* NaO2(110) (Pa-3, cubic), thickness t = 7.7 Å: HSE06 calculated direct gap Eg,dir 2.555 eV
* MgCdZnS3(100) (Imm2, orthorhombic), thickness t = 7.9 Å: HSE06 calculated direct gap Eg,dir 3.280 eV
* CuBSSe (Cc, monoclinic): HSE06 calculated direct gap Eg,dir 2.372 eV
* BaSrMgAs2 (Cmc21), (110) surface, 13.1 Å film: HISS+SOC calculated direct gap Eg,dir 1.497 eV
* YInSe3 (P21/m), (010) surface, 4.1 Å film: GW (G₀W₀@PBE) calculated direct gap Eg,dir 3.864 eV
* Hf2ZrSe6 (C2/m, monoclinic), sheet, 2 ML: r2SCAN+D3(BJ) calculated direct gap Eg,dir 0.920 eV
* Li2BrI(110) (I-42d, tetragonal), thickness t = 8.6 Å: r2SCAN+D4 calculated direct gap Eg,dir 5.256 eV
* InGeTe3 (P-31m, trigonal), sheet, layer number N = 1: HSE06+D3(BJ) calculated direct gap Eg,dir 1.644 eV
* SrSn2Te3 (C2/m), (010) surface, 20.5 Å film: LDA (remark: doubtful: the gap is so narrow that the bands may be crossed or inverted) calculated direct gap Eg,dir 0.176 eV
* BaCaZnAs2(110) (Cmc21, orthorhombic), thickness t = 4.2 Å: TM calculated direct gap Eg,dir 1.347 eV
* In2Al3P2As3(100) (C2, monoclinic), thickness t = 18.2 Å: HISS calculated direct gap Eg,dir 2.058 eV
* PbHfO3(110) (C2/m, monoclinic), thickness t = 3.7 Å: PBEsol calculated direct gap Eg,dir 3.553 eV [experiment: bulk PbHfO3 (perovskite, Pbam): band gap = 3.4 eV (optical measurement)]